DFT results

crystal, space group, system, method, remark, result, observed
ordered Ta0.5Nb0.5C, "P-6m2, No. 187", -, GGA-PBEsol, without LO-TO splitting, ω_max(Γ) 745 cm^-1, -
In6Se5, C2/m, -, GGA-PBEsol, -, compression modulus 43 GPa, -
Hg2Cd5S7, "R3m, No. 160", -, SevenNet-l3i5 (machine-learned potential), -, elastic stiffness c44 13.07 GPa; ν_H 0.368; longitudinal sound velocity v_l (polycrystalline) 3.693 km s⁻¹; polycrystalline shear wave velocity 1.686 km s⁻¹; Θ_D (elastic) 189.8 K, -
SnIn2Cu4, "R-3m, No. 166", -, r²SCAN, doubtful, average DOS within approximately ±0.2 eV of the Fermi level 0.243 states/eV per atom, -
B2Al3NP4, R3m, -, PET-MAD-S 1.6 (machine-learned potential), -, elastic stiffness c44 75.57 GPa; ν_H 0.217; calculated Vickers hardness (empirical relation) 12.40 GPa; longitudinal sound velocity v_l (polycrystalline) 9.108 km s⁻¹; polycrystalline shear wave velocity 5.474 km s⁻¹; Θ_D (elastic) 738.1 K, -
SnSbAs2, R3m, -, DFT-LDA, -, average volume per atom 24 Å³/atom, -
Al2Fe2La2C, "C2/m, No. 12", -, MS0, doubtful: it includes the strain energy of another functional's geometry, formation enthalpy -0.2 eV/atom, -
NbW3S5Te3, P3m1, -1.5% biaxial strain in the (0001) plane, DFT-LDA, -, average DOS within approximately ±0.4 eV of the Fermi level 0.308 states/eV per atom, -
Lu3HfN4, Cmmm, -, r²SCAN, -, average volume per atom 13 Å³/atom, -
Cu3Ag7, "C2/m, No. 12", 8 GPa, r2SCAN+D3(BJ)-ATM, -, average DOS within approximately ±0.2 eV of the Fermi level 0.246 states/eV per atom, -
InLuCl2Br4, "C2, No. 5", -, SevenNet-l3i5+D3(BJ) (machine-learned potential), -, compression modulus 13 GPa, -
Sn4Ag, "Ccce, No. 68", -, GGA-PBEsol, -, calculated density 7.755 g/cm3; ⟨d_NN⟩ 2.860 angstrom; unit-cell edge length a 6.517 angstrom; lattice parameter b 11.63 angstrom; unit cell dimension c 6.582 angstrom; average distance from the Ag site to its 8 nearest neighbors 2.880 angstrom, -
InScSi2O7, "Imma, No. 74", -, HSE06+BSE, -, binding energy E_bind of the lowest momentum-direct exciton 0.571 eV; refractive index at 589 nm including excitonic effects 2.045, -
CuPd5, "P-62m, No. 189", -, EAM (force field), -, G_H 48.74 GPa; modulus of elasticity (Hill average) 134.3 GPa; elastic stiffness c11 266.9 GPa; elastic stiffness c12 166.2 GPa; elastic stiffness c13 126.6 GPa; elastic stiffness c33 279.1 GPa, -
Sn2HgSeTe2, Imm2, -, GGA-PBEsol, -, average DOS within approximately ±0.2 eV of the Fermi level 0.418 states/eV per atom, -
orthorhombic ZnGeN2, Pna21, -, TM, -, calculated electronic band gap 1.9 eV, band gap = 3.3 eV (approximate value)
Rh6CrLu, "P4/mmm, No. 123", -, r²SCAN, -, formation enthalpy -0.3 eV/atom, -
Al3MgBa, "I-4m2, No. 119", -, GGA-PBEsol, -, min. optical phonon freq. at Γ (imag. as negative) 105.9 cm^-1, -
Sn3NbS2Se6, "P2/m, No. 10", uniaxial strain ε = -0.5% along [001], rev-vdW-DF2, -, average volume per atom 25 Å³/atom, -
TaAs, "Pnma, No. 62", -, r²SCAN, -, average volume per atom 18 Å³/atom, -
PbGeTeO6, "P-6c2, No. 188", -, MACE-MPA-0 (machine-learned potential), -, average volume per atom 14 Å³/atom, -
Ir2YP2, "P4/nmm, No. 129", -, SCAN, -, average DOS within approximately ±0.2 eV of the Fermi level 0.351 states/eV per atom, -
VHfO4, "I41md, No. 109", +1.5% axial strain along [100] at fixed cross-section, MACE-MPA-0 (machine-learned potential), -, "elastic strain energy 3.023 meV/atom; uniaxial stress (+ tensile, − compressive) 5.442 GPa", -
Mn2Mg2S3Te, "Cm, No. 8", parallel magnetic moments, LDA+U, -, maximum local spin moment 4.291 μB, -
C10H4F3NO2S, "P21/c, No. 14", 2 GPa, rVV10, -, average volume per atom 10 Å³/atom, "C10H4F3NO2S (P21/c) at ambient pressure: volume = 11.35 Å³/atom (120 K, diffraction)"
SnGe4Se3Te2, "I4mm, No. 107", under biaxial strain of -2% in the (110) plane, MACE-MPA-0 (machine-learned potential), -, average volume per atom 25 Å³/atom, -
MoNb2O8, "Cmm2, No. 35", under biaxial strain of +2% in the (001) plane, MGGAC, -, calculated electronic band gap 1.7 eV, -
WTl3O3F3, "R3, No. 146", -, r²SCAN, doubtful: it relaxed to a cell whose proportions differ from the given one's by over 8%, electron effective mass 0.74 m₀, -
ScHf3Ge4Sb4, "Fmm2, No. 42", -, r²SCAN, -, average DOS within approximately ±0.4 eV of the Fermi level 0.381 states/eV per atom, -
Pt3CoZr4Ge4, "Pm, No. 6", -, PET-OMat-S (machine-learned potential), -, G_H 77.26 GPa; modulus of elasticity (Hill average) 199.9 GPa; ν_H 0.294; longitudinal sound velocity v_l (polycrystalline) 4.995 km s⁻¹; polycrystalline shear wave velocity 2.700 km s⁻¹; Θ_D (elastic) 349.1 K, -
Zn4Li10O9, "P42/nmc, No. 137", "+1.5% (001) biaxial strain, out-of-plane dimension fixed", r2SCAN+D3(BJ)-ATM, -, hole effective mass m_h* harmonically averaged over directions 1.879 m₀; elastic strain energy 3.265 meV/atom; avg. in-plane stress (+ = tension) 3.641 GPa, -
AgTi, "Fd-3m, No. 227", -, HSE, doubtful: it includes the strain energy of another functional's geometry, formation enthalpy 0.2 eV/atom, "AgTi (P4/nmm): formation enthalpy = -3.199 kJ/mol (powder, direct synthesis calorimetry)"